DFT results

Within LDA, Sb substituting for Se in Se (P3121) (5.56% Sb) is found to have a calculated highest occupied to lowest unoccupied eigenvalue gap of 0.000 eV.
Within MACE-MPA-0 (machine-learned potential), RhCo (Amm2) (remark: without LO-TO splitting) is found to have a maximum zone-center phonon frequency (no LO-TO splitting) of 224 cm⁻¹.
ilmenite magnesium metatitanate was studied in PBE, where its formation energy equals -2.94 eV per atom. Measurements on it find a formation enthalpy of -1570 kJ/mol (298 K, Kubaschewski's thermochemical tables).
The (110) surface of NbTa (Pm3̄m) (13.9 Å film) was studied in WC, where its near-Fermi-level density of states (DOS, window half-width ≈ 0.2 eV) equals 1.303 states/eV per atom.
The (11-20) surface of AlBNP (P3m1) (6.3 Å film) was studied in rev-vdW-DF2, where its ionisation energy equals 5.56 eV.
Within PBEsol, the (0001) surface of CrSn2 (P6222) (12.4 Å film) is found to have a nearest-neighbor distance averaged over all atoms of 2.814 Å, a slab thickness between the outermost nuclei of 10.21 Å and a shortest interatomic distance of 2.732 Å.
The (100) surface of La2Si3N4O3 (P-421m) (7.8 Å film) was studied in HSE03, where its calculated min. direct gap equals 2.549 eV.
A neutral N vacancy (next to 3 Nb and 3 V) in Nb2V2CN3 (Imm2) (32-atom cell, from the pure elements) was studied in r2SCAN, where its defect formation energy equals 3.43 eV.